Calculations on LiCe2Br6 (C2/m) with r2SCAN+rVV10 yield a mean atomic volume of 30.8 Å³ per atom.
Calculations on a random mixed crystal of SrNb$_{0.75}$V$_{0.25}$O$_{3}$ (#221) with r2SCAN+U yield a mean atomic volume of 12.9 Å³ per atom.
Calculations on Ag$_{3}$PdSc$_{4}$ (#123) with r²SCAN yield a mean atomic volume of 19.4 Å³ per atom.
Calculations on Br$_{4}$CaEu (#10) with r2SCAN+rVV10 yield a mean atomic volume of 33.8 Å³ per atom.
Calculations on Bi2(SeO3)3 (P21/c) with r²SCAN yield a mean atomic volume of 15.6 Å³ per atom. Experiment gives it a volume of 15.25 Å³/atom (293 K, diffraction).
With r2SCAN+rVV10, we obtain for B$_{2}$O$_{6}$SnTl$_{2}$ (#166) a mean atomic volume of 13.8 Å³ per atom.
With r²SCAN, we obtain for CrMgO$_{4}$ (#63) a mean atomic volume of 12.1 Å³ per atom. As measured, it has a volume of 11.78 Å³/atom (diffraction).
With r²SCAN, we obtain for Ba2V2O7 (P-1) a mean atomic volume of 16.4 Å³ per atom.